Simulation summary

Formula & Symmetry & System & Functional & Bulk modulus B [GPa] & experiment \\
\hline
LaAuGa3 & I-4m2 & - & PET-MAD-S 1.6 (machine-learned potential) & 81 & - \\
Ni & I4/mmm, No. 139 & - & DFT (LDA) & 289 & Ni (Fm-3m): bulk modulus 190 GPa (polycrystal, 300 K) \\
GaY$_{2}$BP$_{4}$ & Pm, No. 6 & - & PET-MAD-S 1.6 (machine-learned potential) & 85 & - \\
BaAuBi & P6$_{3}$/mmc, No. 194 & at the lattice parameters of BaAgBi & MACE-MPA-0 (machine-learned potential) & 34 & - \\
ordered GaTe$_{0.5}$Se$_{0.25}$S$_{0.25}$ & P3m1, No. 156 & - & PBE+D3(BJ) & 30 & - \\
B2 NiSi & - & - & DFT-r2SCAN & 195 & NiSi (Pnma): bulk modulus 165 GPa (powder, 300 K, synchrotron X-ray diffraction in a diamond anvil cell) \\
CuZnO$_{2}$ & P3m1, No. 156 & - & SevenNet-0 (machine-learned potential) & 123 & - \\
In4NPAs2 & R3m & - & PET-MAD-S 1.6 (machine-learned potential) & 69 & - \\
In$_{4}$Al$_{2}$P$_{5}$Sb & Pm, No. 6 & - & PET-OMAD-S (machine-learned potential) & 64 & - \\
Ti$_{3}$AuC & Pm$\bar{3}$m, No. 221 & - & optB88-vdW & 175 & - \\
Ga2AlAs2Bi & I-4m2 & - & PET-MAD-S 1.6 (machine-learned potential) & 58 & - \\
InGaAsBi & Pmm2, No. 25 & - & DFT (LDA) & 52 & - \\
stishovite (SiO$_{2}$) & P4$_{2}$/mnm, No. 136 & external pressure of 8 GPa & BLYP+D3 & 300 & SiO2 (stishovite, P42/mnm) at ambient pressure: bulk modulus 298 GPa (isothermal, Birch-Murnaghan fit with K' = 0.7, static compression X-ray diffraction) \\
KLuSn$_{2}$O$_{6}$ & P4/mmm, No. 123 & - & DFT-PBEsol & 161 & - \\
LuGa$_{3}$ & Pm$\bar{3}$m, No. 221 & - & DFT-r2SCAN & 82 & - \\
Ge3Si & P-4m2 & - & DFT (LDA) & 79 & - \\